First-principles data

Calculations on Al₄Co₅Ru (P4/mmm) (under 5 GPa) with r2SCAN meta-GGA (remark: doubtful) yield an optical reflectance for 589 nm light of 53.26 %, a refractive index n (λ = 589 nm) of 3.318, an extinction coefficient k at 589 nm of 3.123, a refractive index n (λ = 193 nm) of 1.912 and an extinction coefficient k at 193 nm of 2.012.
Calculations on RuTa₇ (Im3̄m) with HSE12s yield a bulk modulus of 219 GPa.
With LC-ωPBE, we obtain for chalcopyrite copper aluminum disulfide (I4̄2d) (biaxial ε_∥ = +1%, (001) plane) a calculated band-gap energy of 7.90 eV. Experimentally, unstrained CuAlS2 (I-42d) has a band gap of 3.35 eV.
With DFT (PBEsol), we obtain for GaNi₇As₂ (I4/mmm) (biaxial ε_∥ = +1%, (001) plane) an electronic density of states near the Fermi level (within about 0.2 eV) of 0.504 states/eV per atom, an energy relative to the unstrained structure of 1.336 meV per atom and a mean in-plane stress σ_∥ (positive = tensile) of 1.367 GPa.
With PET-OMAD-S (machine-learned potential), we obtain for Zn₂CuLaSi (Imm2) a ΔH_f of -0.43 eV/atom.
Calculations on Al₄Ni₂CuIr (R3̄m) with DFT-LDA yield a calculated band-gap energy of 0.00 eV.
With DFT (PBEsol), we obtain for Co₂Ti (C2/m) an isotropic aggregate V_S of 3.346 km s⁻¹ and a θ_D from elastic constants of 493.5 K.
Calculations on Li₆H₂ClF₃ (Cm) with DFT (PBEsol) yield a minimum optical phonon frequency ω_min at the Γ point (imaginary modes negative) of 94.23 cm^-1, a mean clamped-ion dielectric constant of 2.802 and a static refractive index n(0) averaged over directions of 1.674.
With HSE06 hybrid DFT, we obtain for VScO₃ (Pnma) (+0.5% uniaxial strain parallel to [010]) a maximum local spin moment of 1.615 μB.
With r2SCAN meta-GGA, we obtain for Ti5ZnTl2 (I4/mmm) a ρ of 8.212 g cm⁻³, a mean NN distance of 2.862 Å, a unit-cell edge length a of 4.121 Å, a c of 16.99 Å and an average of the 12 shortest interatomic distances from the Tl site of 3.024 Å.
Calculations on half-Heusler MgCuSb (F-43m) (+3% biaxial strain in the (001) plane, other dimensions held) with DFT (PBEsol) yield a minimum optical phonon frequency ω_min at the Γ point (imaginary modes negative) of 143.2 cm^-1.
Calculations on PtMnO₄ (C2/m) with vdW-DF2 (remark: doubtful) yield an electron effective mass m* of 1.73 m_0.
With GFN1-xTB (tight binding), we obtain for zinc-blende titanium carbide a θ_D from elastic constants of 464.9 K. Measurements on TiC (Fm-3m) find a Debye temperature of 923 K.
Calculations on Li2MgI4 (Cmmm) with rSCAN (remark: doubtful: it includes the strain energy of another functional's geometry) yield a ΔH_f of -1.45 eV/atom.
With PET-OMAD-S (machine-learned potential), we obtain for MgSbTe₂Br (C2/m) a G_VRH of 13.83 GPa, a Hill-averaged Young's modulus of 34.22 GPa, an isotropic Poisson ratio (VRH) of 0.237, an isotropic aggregate V_P of 2.784 km s⁻¹, an isotropic aggregate V_S of 1.634 km s⁻¹ and a θ_D from elastic constants of 171.9 K.
With AM05, we obtain for SnIn₂Ni₅ (I4/mmm) a calculated band-gap energy of 0.00 eV.
Calculations on Sn4Si3 (R3m) with PET-OMat-S (machine-learned potential) yield a ΔH_f of 0.17 eV/atom.
Calculations on Al₄OsLa (Pmma) (biaxial ε_∥ = +1.2%, (010) plane) with DFT (PBEsol) yield an atomic volume of 19.3 Å^3/atom.
Calculations on L12 PdCu3 (Pm-3m) (+1.5% uniaxial strain along [110], other dimensions held) with EAM (force field) yield an energy relative to the unstrained structure of 1.525 meV per atom and a tension-positive uniaxial stress of 2.496 GPa.
Calculations on ZrBaN₂ (R3̄m) with PET-OMAD-S (machine-learned potential) yield a minimum optical phonon frequency ω_min at the Γ point (imaginary modes negative) of 78.96 cm^-1.
Calculations on GaAl5P5As (P3m1) (-3.6% biaxial strain in the (0001) plane, other dimensions held) with sX-LDA yield a calculated minimum direct band gap of 2.445 eV.
Calculations on PdK₂S₂ (Cmc2₁) with DFT (PBEsol) yield a ΔH_f of -0.93 eV/atom.
Calculations on AlRuTa (Amm2) with PET-MAD-S 1.6 (machine-learned potential) yield a G_VRH of 83.53 GPa, a Hill-averaged Young's modulus of 219.4 GPa, an isotropic Poisson ratio (VRH) of 0.313, an isotropic aggregate V_P of 5.241 km s⁻¹, an isotropic aggregate V_S of 2.732 km s⁻¹ and a θ_D from elastic constants of 366.7 K.
Calculations on VSrSbO₆ (P1̄) (P1̄ ordered phase, 67% dissimilar pairs) with r2SCAN meta-GGA yield a median optical transition energy E_med of 6.511 eV and a ΔE vs. Cm order of -2.701 meV per atom.
Calculations on AgGe₂Te₃ (C2/m) (ordered, space group C2/m) with DFT (PBEsol) yield an electronic density of states near the Fermi level (within about 0.4 eV) of 0.380 states/eV per atom and a ΔE vs. Immm order of -0.422 meV per atom.
Calculations on NiCaF₆ (R3̄) with r2SCAN meta-GGA yield a ΔH_f of -2.66 eV/atom.
Calculations on MgCa (Pm3̄m) with HSE12s+SOC yield an atomic volume of 32.0 Å^3/atom.
Calculations on FeMn₂Ca₃O₉ (P3m1) (same cell size and shape as Sr₃Mn₂FeO₉) with DFT (PBEsol) yield a calculated band-gap energy of 0.00 eV.
Calculations on AlGaPd₂Cd₄ (P6̄m2) (biaxial ε_∥ = -2.4%, (0001) plane) with r2SCAN+rVV10 yield an electronic density of states near the Fermi level (within about 0.2 eV) of 0.192 states/eV per atom.
Calculations on Zn₂CdMgS₄ (R3m) with r2SCAN meta-GGA yield a ΔH_f of -1.08 eV/atom.
With MACE-MPA-0 (machine-learned potential), we obtain for FeBaO₂H (P4/mmm) a minimum optical phonon frequency ω_min at the Γ point (imaginary modes negative) of 141.4 cm^-1.
With DFT (PBEsol), we obtain for Ag3Rh3Ir6Al4 (Cm) (at 4 GPa) a calculated band-gap energy of 0.00 eV.